First-principles data

[vdW-DF-cx] AgZn5 (space group #65), -2.25% [010] uniaxial strain: average DOS within approximately ±0.2 eV of the Fermi level = 0.301 states/eV per atom
[BEEF-vdW] Co2RhSc3 (space group #139), under an applied pressure of 3 GPa: average DOS within approximately ±0.4 eV of the Fermi level = 0.479 states/eV per atom, spin polarization around the Fermi energy = 11.02 %, highest spin moment of any atom = 0.580 μ_B
[r2SCAN+rVV10] Ge2As2Te5 (space group P-3m1), +1.5% uniaxial strain along [0001]: E_strain = 0.580 meV per atom, uniaxial stress (tension positive) = 0.516 GPa
[PET-OMat-S (machine-learned potential)] In2Al4PSb5 (space group Cm): V/N = 30 Å3/atom
[PET-OMat-S (machine-learned potential)] BaGd2Se3 (space group #164) (remark: not the ground state): formation energy from the elements = -1.9 eV/atom
[MACE-MPA-0 (machine-learned potential)] HfPtS4 (space group #164) (remark: doubtful: it includes the strain energy of another functional's geometry): formation energy from the elements = -0.9 eV/atom
[DFT-PBEsol] C3Ta2VW (space group #8): average DOS within approximately ±0.2 eV of the Fermi level = 0.338 states/eV per atom
[rVV10] C6H12N4O8Ge (space group P-1): modulus of rigidity (Hill average) = 3.95 GPa, Young's modulus E in the Hill approximation = 10.68 GPa, VRH Poisson's ratio = 0.353
[DFT-PBEsol] CdMnS2 (space group #8), (100) biaxial strain, ε∥ = +1%, ε⊥ = 0 (remark: doubtful): hole effective mass (harmonic mean over directions) = 0.646 m₀
[r2SCAN+D3(BJ)] C9H8BrNO (space group #2), under an applied pressure of 2 GPa: a-axis lattice constant = 7.145 Å, b lattice parameter = 7.244 Å, lattice parameter c = 8.824 Å, density ρ = 2.080 g/cc, avg. NN distance rNN = 1.180 Å, shortest center-to-vertex distance in the C coordination polyhedron = 1.078 Å [lab value: C9H8BrNO (P-1): a = 7.471, b = 7.526, c = 9.411 Å (298 K, X-ray diffraction, on the paper's own axes)]
[GAM] Cu2Li2Pd (space group #166): formation energy from the elements = -0.1 eV/atom
[MACE-MPA-0 (machine-learned potential)] Au2KO4P (space group #121): formation energy from the elements = -1.3 eV/atom
[DFT-HSE06] Al4As7GaIn3Sb (space group #6): V/N = 26 Å3/atom
[DFT-PBEsol] Ca2O4Pt (space group #65): θD from the mean sound velocity = 413.8 K
[PET-OMat-S (machine-learned potential)] FNiO2 (space group #20) (remark: without LO-TO splitting): top zone-centre optical mode = 1133 cm^-1
[B3PW91] Lu2NbO8Ta (space group #2): calculated smallest direct gap = 5.637 eV
[DFT-r2SCAN] Se2Si (space group #182): V/N = 34 Å3/atom [lab value: Se2Si (Ibam): volume 28.25 Å³/atom (diffraction)]
[DFT-PBEsol] S3Sc2 (space group #70): V/N = 21 Å3/atom
[DFT-HSE06] Cl2NbSe2, freestanding sheet, uniaxial strain of -1% in the sheet plane, transverse to the shortest primitive vector: ionisation energy = 5.9 eV
[DFT-PBEsol] Ir7Sn (space group #225): vL (polycrystal) = 5.362 km/s, transverse sound velocity vt of the polycrystalline aggregate = 3.047 km/s, θD from the mean sound velocity = 412.3 K
[HSE06+BSE] orthorhombic-I HfO2 (space group Pbca), +1% uniaxial strain along [100]: refractive index at 589 nm including excitonic effects = 2.226 [lab value: unstrained HfO2 (phase not stated): refractive index 1.95 (infrared)]
[DFT-HSE06] F6LiRbTi (space group #149): calculated band-gap energy = 7.3 eV
[r2SCAN+SOC] MoN6W5 (space group #156), (0001) biaxial strain, ε = +1%: average DOS within approximately ±0.4 eV of the Fermi level = 0.652 states/eV per atom
[rev-vdW-DF2] Al2GaS3 (space group #12): calculated smallest direct gap = 1.750 eV